MACE-MPA-0 (machine-learned potential) predicts that orthorhombic ZrNbLa4O10 (Amm2) has a lowest ω_opt(Γ) (< 0 if imaginary) of -142.2 cm^-1. r2SCAN+rVV10 gives orthorhombic CoAsO4 (Pnc2) a ΔE_f of -1.38 eV atom⁻¹. MACE-MPA-0 (machine-learned potential) predicts that orthorhombic Ni2PdPtFe4 (Cmmm) has a ΔE_f of -0.08 eV atom⁻¹. DFT (PBEsol) predicts that SrLa4Mg (P4/mmm) has an elastic constant C33 of 34.69 GPa, an elastic constant C44 of 22.62 GPa, a Poisson's ratio ν_H in the Hill approximation of 0.258, a longitudinal wave velocity of the polycrystalline aggregate of 2.884 km/s, a transverse wave speed c_T in a polycrystalline solid of 1.647 km/s and a θ_D from elastic constants of 166.3 K. HSE06 hybrid DFT gives Cs2MnF4 (I4/mmm) (remark: not the ground state) a hole effective mass (harmonic mean over directions) of 1.181 m_e, a G_VRH of 14.52 GPa, a Young's modulus (Voigt–Reuss–Hill average) of 37.82 GPa, an elastic constant C11 of 59.70 GPa, an elastic constant C12 of 23.45 GPa and an elastic constant C13 of 19.58 GPa. HSE06 hybrid DFT predicts that tetragonal AuLiRb2H6 (I4/mmm) (-0.5% strain applied along the [100] axis) (remark: doubtful: two programs disagree under PBEsol) has an electron band mass of 0.89 m_e. r2SCAN meta-GGA gives rhombohedral Cd7S2Se2Te3 (R3m) a mass per unit volume of 5.417 g/cm³, a mean NN distance of 2.658 Å, a cell parameter a of 4.416 Å, a unit-cell parameter c of 75.79 Å and an average distance from the Cd site to its 4 nearest neighbors of 2.709 Å. rev-vdW-DF2 predicts that monoclinic PbIBr2 (C2/m) has an electron band mass of 0.75 m_e. optB88-vdW gives Ca2PtAu (Amm2) a calculated energy band gap of 0.00 eV. r2SCAN meta-GGA gives hexagonal AlGaPd2Mg4 (P-6) a ΔE_f of -0.52 eV atom⁻¹. PET-OMat-S (machine-learned potential) predicts that CSi5 (C222) (+3% biaxial strain in the (010) plane) has an energy relative to the unstrained structure of 14.91 meV atom⁻¹ and an average in-plane stress (σ_xx + σ_yy)/2 (tensile > 0) of 4.676 GPa. DFT (PBEsol) gives double perovskite CoFeLa2O6 (R-3) (-0.75% strain applied along the [0001] axis) a volume of 11.1 Å3/atom. AM05 gives Pb2HfSnO6 (P4/mmm) a calculated energy band gap of 2.38 eV. DFT (PBEsol) predicts that SnO2 (I-42d) has a G_VRH of 5.74 GPa, a Young's modulus (Voigt–Reuss–Hill average) of 15.05 GPa, an elastic constant C11 of 34.20 GPa, an elastic constant C12 of 1.65 GPa and an elastic constant C13 of 10.64 GPa. Experimentally, SnO2 (P42/mnm) has a shear modulus of 98 GPa (polycrystal, ultrasonic) and a Young's modulus of 230 GPa (typical, dense ceramic). DFT (PBEsol) gives CaFe2Si2 (I4/mmm) (-1% uniaxial strain along [001]) a cell parameter a of 3.901 Å, a unit-cell parameter c of 9.749 Å, a mass per unit volume of 4.656 g/cm³, a mean NN distance of 2.417 Å, a minimum first-shell distance around Fe of 2.259 Å and a longest Fe–X distance (X = first-shell neighbor) of 2.259 Å. In the lab, unstrained CaFe2Si2 (I4/mmm) shows a = 3.939 Å (powder X-ray diffraction). SCAN+rVV10 gives rhombohedral Ga2Au2TiMg2 (R-3m) a density of states within about 0.2 eV of the Fermi energy of 0.482 states/eV per atom.